{"formula": "molybdenum", "case": "at a pressure of 9 GPa", "xc": "PBEsol", "lattice parameter along the a axis [Å]": 3.100, "crystal density [g/cm^3]": 10.69, "average distance from each atom to its closest neighbor [Å]": 2.685, "shortest bond length from Mo to its first coordination sphere [Å]": 2.685, "maximum first-shell bond length around molybdenum [Å]": 2.685, "relative volume change [%]": -2.958, "experimental value": "Mo (body-centred cubic, Im-3m) at ambient pressure: a = 3.147 Å; Mo (cubic, Im-3m) at ambient pressure: density 10.2 g/cm³"}
{"formula": "TiSiN2O", "sg": "Cc", "xc": "PBE", "mean atomic volume [Å³/atom]": 14}
{"formula": "t-selenium", "xc": "PBE", "crystal density [g/cm^3]": 4.425, "average distance from each atom to its closest neighbor [Å]": 2.404, "c lattice constant [Å]": 5.048, "mean bond length between the Se site and its 2 nearest neighbours [Å]": 2.404, "experimental value": "density 4.8 g/cm³ (hexagonal-rhombohedral, gray), a = 4.364, c = 4.959 Å (trigonal (A8))"}
{"formula": "Re2Se3Te", "sg": "P3m1", "case": "on the lattice of W2Se3Te", "xc": "WC", "electronic DOS in a window of about ±0.2 eV centered on the Fermi energy [states/eV per atom]": 0.832, "DOS spin polarization near EF [%]": 9.69, "max. atomic spin moment ms [μ_B]": 0.219}
{"formula": "ZnFeB8", "sg": "C2/m", "xc": "PBEsol", "crystal density [g/cm^3]": 4.379, "average distance from each atom to its closest neighbor [Å]": 1.772, "lattice parameter along the a axis [Å]": 7.057, "b [Å]": 3.029, "c lattice constant [Å]": 7.402, "angle between the a and c axes of the conventional cell [degrees]": 95.25}
{"formula": "GaB5N6", "sg": "P-62m", "case": "ε_biax = -1.6% in the (11-20) plane", "xc": "LDA", "directionally averaged hole effective mass (harmonic mean) [m₀]": 0.924}
{"formula": "InAlN2", "sg": "R3m", "case": "ε_biax = +2% in the (0001) plane, all other strains zero", "xc": "PBEsol", "average distance from each atom to its closest neighbor [Å]": 1.973, "shortest bond length from In to its first coordination sphere [Å]": 2.121, "maximum first-shell bond length around indium [Å]": 2.194}
{"formula": "Zn5HgS6", "sg": "P3m1", "xc": "Stillinger-Weber (force field)", "softest optical mode frequency at q = 0 (negative if unstable) [cm⁻¹]": 32.73}